{"compound": "LiZnP", "space_group": "P63mc", "method": "PET-OMAD-S (machine-learned potential)", "elastic modulus C44 [GPa]": 44.71, "Poisson's ratio νH in the Hill approximation": 0.238, "vL (polycrystal) [km/s]": 5.700, "vt (polycrystal) [km/s]": 3.344, "Debye temperature from elastic constants [K]": 450.9}
{"compound": "tetragonal AgBiF4 (silver bismuth fluoride)", "space_group": "P4/mmm", "method": "PET-OMAD-S (machine-learned potential)", "elastic modulus C44 [GPa]": 14.10, "Poisson's ratio νH in the Hill approximation": 0.364, "vL (polycrystal) [km/s]": 3.893, "vt (polycrystal) [km/s]": 1.802, "Debye temperature from elastic constants [K]": 244.7}
{"compound": "trigonal GeBiSe3", "space_group": "P-31m", "method": "PET-OMat-S+D3(BJ) (machine-learned potential)", "elastic modulus C44 [GPa]": 7.06, "maximum zone-centre phonon frequency ω_max of the modelled cell [cm⁻¹]": 309.7, "Poisson's ratio νH in the Hill approximation": 0.297}
{"compound": "tetragonal In5Ga2Sb7 (indium gallium antimonide)", "space_group": "I-4m2", "method": "GGA-PBEsol", "elastic modulus C44 [GPa]": 28.84, "Poisson's ratio νH in the Hill approximation": 0.286, "empirically estimated Vickers hardness [GPa]": 3.370, "vL (polycrystal) [km/s]": 3.629, "vt (polycrystal) [km/s]": 1.987, "Debye temperature from elastic constants [K]": 205.9}
{"compound": "hexagonal SrAgSb (strontium silver antimonide)", "space_group": "P-6m2", "observed": "SrAgSb (P63/mmc): longitudinal speed of sound 3.803 km/s (polycrystal, 295 K, ultrasonic pulse), transverse speed of sound 2.236 km/s (polycrystal, 295 K, ultrasonic pulse), Debye temperature 243 K (polycrystal, from elastic constants, from room-temperature ultrasonic sound velocities)", "method": "MACE-MPA-0 (machine-learned potential)", "elastic modulus C44 [GPa]": 18.29, "Poisson's ratio νH in the Hill approximation": 0.253, "vL (polycrystal) [km/s]": 3.327, "vt (polycrystal) [km/s]": 1.913, "Debye temperature from elastic constants [K]": 204.1}
{"compound": "tetragonal BeInAlS4 (beryllium indium aluminum sulfide)", "space_group": "I-4", "method": "MACE-MPA-0 (machine-learned potential)", "elastic modulus C44 [GPa]": 37.57, "maximum zone-centre phonon frequency ω_max of the modelled cell [cm⁻¹]": 504.1, "Poisson's ratio νH in the Hill approximation": 0.285, "vL (polycrystal) [km/s]": 5.298, "vt (polycrystal) [km/s]": 2.907, "Debye temperature from elastic constants [K]": 347.1}
{"compound": "tetragonal Cs2CuAuCl6 (cesium copper gold chloride)", "space_group": "I4/mmm", "method": "MACE-MPA-0 (machine-learned potential)", "elastic modulus C44 [GPa]": 3.98, "Poisson's ratio νH in the Hill approximation": 0.290, "vL (polycrystal) [km/s]": 2.360, "vt (polycrystal) [km/s]": 1.282, "Debye temperature from elastic constants [K]": 136.3}
{"compound": "tetragonal Mg6CuGa intermetallic", "space_group": "I4/mmm", "method": "SevenNet-0 (machine-learned potential)", "elastic modulus C44 [GPa]": 15.03, "Poisson's ratio νH in the Hill approximation": 0.389, "vL (polycrystal) [km/s]": 4.606, "vt (polycrystal) [km/s]": 1.964, "Debye temperature from elastic constants [K]": 243.4}
{"compound": "rhombohedral Ga4BNP4", "space_group": "R3m", "method": "PET-OMAD-S (machine-learned potential)", "elastic modulus C44 [GPa]": 51.56, "Poisson's ratio νH in the Hill approximation": 0.264, "empirically estimated Vickers hardness [GPa]": 8.615, "vL (polycrystal) [km/s]": 6.421, "vt (polycrystal) [km/s]": 3.635, "Debye temperature from elastic constants [K]": 473.3}
{"compound": "trigonal ordered Ga0.75Al0.25P0.5Sb0.5", "space_group": "P3m1", "method": "PET-MAD-S 1.6 (machine-learned potential)", "elastic modulus C44 [GPa]": 30.31, "Poisson's ratio νH in the Hill approximation": 0.257, "empirically estimated Vickers hardness [GPa]": 5.472, "vL (polycrystal) [km/s]": 4.908, "vt (polycrystal) [km/s]": 2.809, "Debye temperature from elastic constants [K]": 320.0}
{"compound": "HfPtCuZn", "space_group": "F-43m", "method": "GGA-PBEsol", "elastic modulus C44 [GPa]": 40.30, "Drude plasma energy ħω_p averaged over directions [eV]": 4.947, "product of resistivity and electron mean free path, averaged over directions [10⁻¹⁶ Ω m²]": 10.64, "Poisson's ratio νH in the Hill approximation": 0.436, "vL (polycrystal) [km/s]": 3.832, "vt (polycrystal) [km/s]": 1.288}
{"compound": "tetragonal Mg2PtAg intermetallic", "space_group": "P4/mmm", "method": "PET-MAD-S 1.6 (machine-learned potential)", "elastic modulus C44 [GPa]": 64.45, "Poisson's ratio νH in the Hill approximation": 0.339, "vL (polycrystal) [km/s]": 3.662, "vt (polycrystal) [km/s]": 1.808, "Debye temperature from elastic constants [K]": 236.3}
{"compound": "ScZrSi2Sb2", "space_group": "P4mm", "method": "PET-MAD-S 1.6 (machine-learned potential)", "elastic modulus C44 [GPa]": 83.98, "Poisson's ratio νH in the Hill approximation": 0.203, "vL (polycrystal) [km/s]": 5.532, "vt (polycrystal) [km/s]": 3.377, "Debye temperature from elastic constants [K]": 404.9}
{"compound": "hexagonal PtAuAg2 intermetallic", "space_group": "P-6m2", "method": "SevenNet-0 (machine-learned potential)", "elastic modulus C44 [GPa]": 14.94, "Poisson's ratio νH in the Hill approximation": 0.429, "vL (polycrystal) [km/s]": 3.301, "vt (polycrystal) [km/s]": 1.166, "Debye temperature from elastic constants [K]": 152.7}
{"compound": "tetragonal ZrRuPdSi2 (zirconium ruthenium palladium silicide)", "space_group": "I-4m2", "method": "SevenNet-0 (machine-learned potential)", "elastic modulus C44 [GPa]": 10.83, "Poisson's ratio νH in the Hill approximation": 0.437, "vL (polycrystal) [km/s]": 5.166, "vt (polycrystal) [km/s]": 1.726, "Debye temperature from elastic constants [K]": 232.8}
{"compound": "tetragonal HfTaNbRu3 intermetallic", "space_group": "P4mm", "method": "MACE-MPA-0 (machine-learned potential)", "elastic modulus C44 [GPa]": 34.21, "Poisson's ratio νH in the Hill approximation": 0.386, "vL (polycrystal) [km/s]": 4.322, "vt (polycrystal) [km/s]": 1.861, "Debye temperature from elastic constants [K]": 246.3}